Computed values

## SnSi$_{3}$ (R$\bar{3}$m, rhombohedral)
PBEsol+SOC results
DOS within ~0.2 eV of E$_{F}$: 0.516 states/eV per atom
average Fermi velocity: 7.925 10⁵ m/s

## WReSSe$_{3}$ (P3m1, trigonal)
LDA (VWN) results
DOS within ~0.2 eV of E$_{F}$: 0.461 states/eV per atom

## Ag6AlBi (Pmm2), on the lattice of Ag6InBi
PBE results
DOS within ~0.2 eV of E$_{F}$: 0.323 states/eV per atom

## HfMoCN (P3m1)
r²SCAN results
DOS within ~0.2 eV of E$_{F}$: 0.614 states/eV per atom
average Fermi velocity: 3.531 10⁵ m/s

## B2 TiCu (Pm$\bar{3}$m, cubic), started as CsCl type
PBE results
DOS within ~0.2 eV of E$_{F}$: 1.923 states/eV per atom
average Fermi velocity: 1.927 10⁵ m/s
energy per atom referenced to the P$\bar{6}$m2 structure: -139.4 meV atom⁻¹

## Mn3Fe3Sn2N2 (P-4m2), +1.6% biaxial strain in the (100) plane
PBEsol results
DOS within ~0.2 eV of E$_{F}$: 0.843 states/eV per atom
electron spin polarization in an energy window around E$_{F}$: -13.17 %
maximum spin magnetic moment on a single atom: 2.472 Bohr magnetons

## CoPt (Pm$\bar{3}$m, cubic), at 4 GPa
rSCAN results
DOS within ~0.2 eV of E$_{F}$: 0.822 states/eV per atom
average Fermi velocity: 4.522 10⁵ m/s
electron spin polarization in an energy window around E$_{F}$: -81.46 %
maximum spin magnetic moment on a single atom: 2.145 Bohr magnetons
measured: CoPt (P4/mmm) at ambient pressure: ordered moment 1.7 μB (powder, for Co, neutron diffraction)

## bcc tantalum, +2.4% uniaxial strain along [110]
MS2 results
DOS within ~0.2 eV of E$_{F}$: 1.359 states/eV per atom
average Fermi velocity: 5.822 10⁵ m/s